According to DFT (r2SCAN), Zn2Ni2OF6 in Fd-3m has a maximum spin magnetic moment on a single atom of 1.740 Bohr magnetons. At the PBE+U level, MnO2 in I4/m (spins ferromagnetic) shows a maximum spin magnetic moment on a single atom of 3.074 Bohr magnetons. As measured, MnO2 (rutile, P42/mnm) has an ordered moment of 2.34 μB (for Mn, neutron scattering). At the DFT-PBE level, V3Lu2Ge4 in P2_1/c shows a maximum spin magnetic moment on a single atom of 0.000 Bohr magnetons. According to WC, BeCo2O3 in Imm2 has a maximum spin magnetic moment on a single atom of 2.033 Bohr magnetons. According to DFT-PBEsol, NiO in R-3m ((0001) in-plane biaxial strain of +1%) has a maximum spin magnetic moment on a single atom of 1.322 Bohr magnetons, a ΔE vs. the undeformed cell of 1.095 meV/atom and a ⟨σ_∥⟩ (tension positive) of 2.459 GPa. In the lab, unstrained NiO (rhombohedral, R-3m) shows an ordered moment of 2 μB (for Ni, neutron diffraction). According to DFT (LDA), SnVS4 in P3m1 (in the ferromagnetic phase) has a maximum spin magnetic moment on a single atom of 0.958 Bohr magnetons. At the DFT (r2SCAN) level, CrKP2S7 in C2 shows a maximum spin magnetic moment on a single atom of 2.720 Bohr magnetons. At the DFT-PBEsol level, CrSBr in Pmmn shows a maximum spin magnetic moment on a single atom of 2.777 Bohr magnetons. Experiment gives CrSBr (Pmmn) an ordered moment of 3.09 μB (for Cr, at 1.8 K, by neutron diffraction, on a powder). According to DFT (r2SCAN), Ni2BaP2O8 in R-3 has a maximum spin magnetic moment on a single atom of 1.710 Bohr magnetons. Experimentally, it has an ordered moment of 2 μB (for Ni, 4.2 K, neutron diffraction). At the DFT (r2SCAN) level, AlCoSr2O5 in Ima2 shows a maximum spin magnetic moment on a single atom of 2.870 Bohr magnetons. According to DFT (r2SCAN), La2MnVO6 in P21/c has a maximum spin magnetic moment on a single atom of 4.380 Bohr magnetons. According to DFT-PBE, Ni7Ca3B2 in R-3m has a maximum spin magnetic moment on a single atom of 0.000 Bohr magnetons. According to DFT-PBEsol, NbCrTe4 in Cmmm (remark: doubtful) has a maximum spin magnetic moment on a single atom of 2.430 Bohr magnetons. According to DFT-PBE, CoRuSi3 in P-4c2 has a maximum spin magnetic moment on a single atom of 0.000 Bohr magnetons. At the DFT-PBE level, Li2MgCo in P-42m shows a maximum spin magnetic moment on a single atom of 1.400 Bohr magnetons. At the LDA (VWN)+U level, a 2D sheet of CoCl2 (biaxial strain ε_∥ = +1.2%) shows a maximum spin magnetic moment on a single atom of 2.649 Bohr magnetons.